{"compound": "KAgNiO2", "space_group": "Cccm", "method": "DFT (r2SCAN)", "net magnetic moment μ [Bohr magnetons per atom]": 0.00}
{"compound": "C1b MnPtSn", "system": "(111) biaxial strain, ε = -1%", "method": "DFT (PBE)", "net magnetic moment μ [Bohr magnetons per atom]": 1.17, "measured": "unstrained MnPtSn (F-43m): net moment 1.14 μB/atom"}
{"compound": "Co2Ag3Cu", "space_group": "P2/m", "system": "+2.25% [100]/[010] shear strain", "method": "DFT (LDA)", "net magnetic moment μ [Bohr magnetons per atom]": 0.59}
{"compound": "lacunar spinel V4AlS8", "space_group": "F-43m", "method": "DFT (r2SCAN)", "net magnetic moment μ [Bohr magnetons per atom]": 0.39}